First-principles data

Q: What does DFT-HSE06 give for HgMnSSe [Cm]?
A: The magnetic moment is 1.25 μB per atom.

Q: What does r²SCAN+rVV10 give for Hf2MnFeIr2Al2 [P-4m2]?
A: The magnetic moment is 0.58 μB per atom.

Task: estimate the DFT (LDA) result for LaCrCl2F4 [I4/mmm] (+1% biaxial strain in the (001) plane).
Answer: magnetic moment 0.38 μB per atom

Task: estimate the DFT (LDA) result for CdMoF6 [R-3] (lattice fixed to that of ZnMoF6).
Answer: magnetic moment 0.25 μB per atom

Q: What does mBEEF give for MnRh2Al4 [R-3m]?
A: The magnetic moment is 0.47 μB per atom.

Task: estimate the SOGGA result for Gd2Ni8PbGe [Immm].
Answer: magnetic moment 1.19 μB per atom

Task: estimate the DFT (LDA) result for NbCo4Ag5 [P4/mmm].
Answer: magnetic moment 0.66 μB per atom

Task: estimate the vdW-DF2 result for ilmenite NiTiO3 [R-3] (-2% uniaxial strain along [0001]).
Answer: magnetic moment 0.40 μB per atom
Experiment gives unstrained NiTiO3 (R-3) a saturation moment per atom of 0.446 μB (in a saturating field, 1.5 K, pulsed-field magnetisation).

Q: What does DFT-HSE06 give for MgCd2Cu2O5 [Cm] (remark: not the ground state)?
A: The magnetic moment is 0.20 μB per atom.

Task: estimate the DFT-PBEsol result for YCuF6 [R-3].
Answer: magnetic moment 0.25 μB per atom

Task: estimate the DFT-PBEsol result for UPtSn [P-62m] (+1% uniaxial strain along [1-100]).
Answer: magnetic moment 0.90 μB per atom

Task: estimate the DFT-r2SCAN result for Ti3Pt5 [P2/m].
Answer: magnetic moment 0.00 μB per atom

Q: What does DFT-HSE06 give for MnCoNiAu6 [Cm] (remark: doubtful: the cells may be in different spin or electronic states, so their differences needn't come from the stated change)?
A: The magnetic moment is 0.89 μB per atom.

Task: estimate the DFT-r2SCAN result for MnPtPdCu [F-43m] (remark: not the ground state).
Answer: magnetic moment 1.14 μB per atom

Q: What does DFT-PBEsol give for Cr2Ti3O8 [C2/m] (lattice fixed to that of Cu2Ti3O8)?
A: The magnetic moment is 0.59 μB per atom.

Q: What does DFT-r2SCAN give for CrPd2PtNi4 [P4/mmm] (remark: not the ground state)?
A: The magnetic moment is 0.81 μB per atom.

Q: What does WC give for LiMnAu2 [Fm-3m]?
A: The magnetic moment is 1.02 μB per atom.

Task: estimate the LDA+U result for C10H10FeN4O10 [P-1].
Answer: magnetic moment 0.11 μB per atom

Task: estimate the DFT (LDA) result for Fe3Pt4Al [Pmmm].
Answer: magnetic moment 1.15 μB per atom

Q: What does HSE06+D3(BJ) give for NbMo2Se4Te2 [P3m1]?
A: The magnetic moment is 0.10 μB per atom.

Q: What does DFT-r2SCAN give for Fe2CoNiGe8 [Immm]?
A: The magnetic moment is 0.12 μB per atom.

Task: estimate the DFT-r2SCAN result for VMnCo4Ga2 [R-3m].
Answer: magnetic moment 0.82 μB per atom

Q: What does DFT-PBEsol give for RuCo3Ag [R3m]?
A: The magnetic moment is 0.90 μB per atom.

Task: estimate the revTPSS result for Rb2AgRuF6 [Fm-3m].
Answer: magnetic moment 0.10 μB per atom

Task: estimate the rev-vdW-DF2 result for TiCo [Pm-3m] (-2% biaxial strain in the (110) plane).
Answer: magnetic moment 0.27 μB per atom

Q: What does DFT-HSE06 give for Mn6ZnSn [P-6m2] (lattice fixed to that of Mn6ZnGe)?
A: The magnetic moment is 2.45 μB per atom.

Task: estimate the DFT-PBEsol result for Sc2NiInO6 [R3].
Answer: magnetic moment 0.10 μB per atom

Q: What does BEEF-vdW give for Ti3MoCo4 [R-3m]?
A: The magnetic moment is 0.66 μB per atom.

Task: estimate the DFT-r2SCAN result for Fe7Co [I4/mmm].
Answer: magnetic moment 2.53 μB per atom

Task: estimate the r²SCAN+SOC result for CoAu2Ga2 [P3m1].
Answer: magnetic moment 0.31 μB per atom

Q: What does DFT-r2SCAN give for Ba2MnP2O8 [C2/m]?
A: The magnetic moment is 0.38 μB per atom.

Task: estimate the optB86b-vdW result for PuIn2 [Cmmm] (+0.75% biaxial strain parallel to (100)) (remark: not the ground state).
Answer: magnetic moment 0.00 μB per atom